DFT results

crystal; space group; system; theory; remark; result; observed
MgHg2ZnSe4; R3m; +2.4% uniaxial strain along [0001], other dimensions held; r2SCAN+SOC; -; "strain energy Es 4.226 meV per atom; σ (uniaxial, tension positive) 2.089 GPa"; -
Sc₄PAsBi₂; P2/m, no. 10; -; MACE-MPA-0 (machine-learned potential); -; ΔHf -1.04 eV/atom; -
HfZrTa2Si2; Cm; -; HSE; -; ΔHf -0.73 eV/atom; -
ZnHfO₃; R3c, no. 161; +1.5% uniaxial deformation along [11̄00], cell otherwise fixed; GGA-PBEsol; without LO-TO splitting; ω_max(Γ) 733 cm-1; -
BSiPN₄; R3, no. 146; -; GGA-PBEsol; -; V/N 11.9 A^3/atom; -
Ta5Fe; P4/mmm; -1.2% biaxial strain in the (100) plane; GGA-PBEsol; -; total magnetic moment per atom 0.07 μB/atom; -
CuB₂O₄; C2/c, no. 15; -; PBEsol+SOC; not the ground state; "largest local magnetic moment (spin contribution) 0.631 μB; largest absolute orbital contribution to an atom's magnetic moment 0.112 μB"; -
TiHf; P4/mmm, no. 123; -; r²SCAN; -; ΔHf 0.15 eV/atom; -
Ti₃Ir₂Pt; P4/mmm, no. 123; (001) plane strained biaxially by +2.4%, remaining dimensions unchanged; r²SCAN; -; "electronic density of states near the Fermi level (within about 0.2 eV) 1.028 states/eV per atom; strain energy Es 26.47 meV per atom; avg. in-plane stress (+ = tension) 10.73 GPa"; -
Ba2AlSbO6; Fm-3m; -; HISS+SOC; doubtful; directional harmonic mean hole mass ⟨1/mh*⟩⁻¹ 0.976 m_0; -
PbZn₄Te₂Se₃; Cm, no. 8; -; LAK; doubtful: it includes the strain energy of another functional's geometry; ΔHf -0.66 eV/atom; -
CaFe₂Al₃; P4/mmm, no. 123; -; r2SCAN+rVV10; -; theoretical energy gap 0.00 eV; -
SrAgCuSi₂; F222, no. 22; -; MACE-MPA-0 (machine-learned potential); -; highest Γ-point phonon frequency of the simulation cell 374.6 cm-1; -
NiRh₃Zr₈; P422, no. 89; -; GGA-PBEsol; -; bulk modulus B0 138 GPa; -
Au₁₀CoNi; I4/mmm, no. 139; -; r²SCAN; not the ground state; total magnetic moment per atom 0.22 μB/atom; -
BaYPt2; Amm2; -; r2SCAN+rVV10; doubtful: it includes the strain energy of another functional's geometry; ΔHf -0.95 eV/atom; -
SrIn₃; R3̄m, no. 166; -; PET-OMat-S (machine-learned potential); doubtful: it relaxed to a cell whose proportions differ from the given one's by over 8%; V/N 31.0 A^3/atom; -
LaYBi₂; R3̄m, no. 166; biaxially strained by +1% in the (101̄0) plane; MACE-MPA-0 (machine-learned potential); -; "strain energy Es 1.814 meV per atom; avg. in-plane stress (+ = tension) 0.837 GPa"; -
L12 Mn3Ge; Pm-3m; +2.4% uniaxial strain along [001]; DFT-LDA; -; "electronic density of states near the Fermi level (within about 0.2 eV) 1.394 states/eV per atom; average Fermi velocity 1.387 10⁵ m/s; spin polarization P close to the Fermi level -34.65 %; largest local magnetic moment (spin contribution) 2.312 μB"; unstrained Mn3Ge (Pm-3m): ordered moment = 0.87 μB (powder, for Mn, saturation magnetisation per Mn)
AgBO₂; C2/c, no. 15; -; r2SCAN+D3(BJ); -; theoretical smallest valence-to-conduction band gap at the same k-point 2.088 eV; -
Heusler TiPd₂Sn; Fm3̄m, no. 225; -; PET-MAD-S 1.6 (machine-learned potential); without LO-TO splitting; ω_max(Γ) 175 cm-1; -
Cu₂HgGeS₂Te₂; Fmm2, no. 42; cell parameters taken from Cu₂HgSnS₂Te₂; HSE; doubtful; theoretical energy gap 0.59 eV; -
InGa2Al3P6; P-4m2; at 0.5 GPa; r²SCAN; -; V/N 21.1 A^3/atom; -
HfPd4Au; F-43m; -; HSE; -; bulk modulus B0 177 GPa; -
wurtzite InSb; P6₃mc, no. 186; biaxially strained by -4.5% in the (0001) plane; GGA-PBEsol; -; V/N 32.5 A^3/atom; unstrained InSb (F-43m): volume = 33.98 Å³/atom (diffraction)
BaSrTiTe₄; P2₁/m, no. 11; -; optB88-vdW; -; V/N 37.1 A^3/atom; -
SnPbGe₃Si₃; Pm, no. 6; biaxially strained by -1% in the (001) plane; GGA-PBEsol; -; lowest optical-branch frequency at the BZ center (negative for an imaginary mode) 36.53 cm-1; -
CuAgSn; R3̄m, no. 166; -; r²SCAN; -; "crystal density 8.330 g cm⁻³; mean nearest-neighbour distance 2.603 angstrom; cell length a 4.432 angstrom; c 20.40 angstrom; avg. NN distance at the Ag site (10 neighbors) 2.880 angstrom"; -
Ga₄Al₄TeSe₇; P3m1, no. 156; +2% uniaxial deformation along [112̄0], cell otherwise fixed; r2SCAN+D3(BJ); -; "mean nearest-neighbour distance 2.468 angstrom; shortest Ga nearest-neighbour distance 2.423 angstrom; longest Ga–X distance (X = first-shell neighbor) 2.599 angstrom"; -
Nb₁₁Cu; Immm, no. 71; -; GGA-PBEsol; -; V/N 17.1 A^3/atom; -
GaAl₄N₂P₃; I4̄m2, no. 119; -; SG4; -; "elastic stiffness coefficient c44 73.03 GPa; Hill-averaged Poisson ratio 0.293; empirical Vickers hardness estimate 8.407 GPa; longitudinal wave velocity of the polycrystalline aggregate 7.724 km s⁻¹; polycrystalline transverse sound velocity 4.177 km s⁻¹; Debye temperature from elastic wave velocities 556.2 K"; -
Cs₂Se; Fdd2, no. 43; -; r²SCAN; -; "cell length a 10.77 angstrom; b-axis length 19.53 angstrom; c 5.506 angstrom; crystal density 3.956 g cm⁻³; mean nearest-neighbour distance 3.526 angstrom"; Cs2Se (phase not stated): density = 4.39 g/cm³ (pycnometric)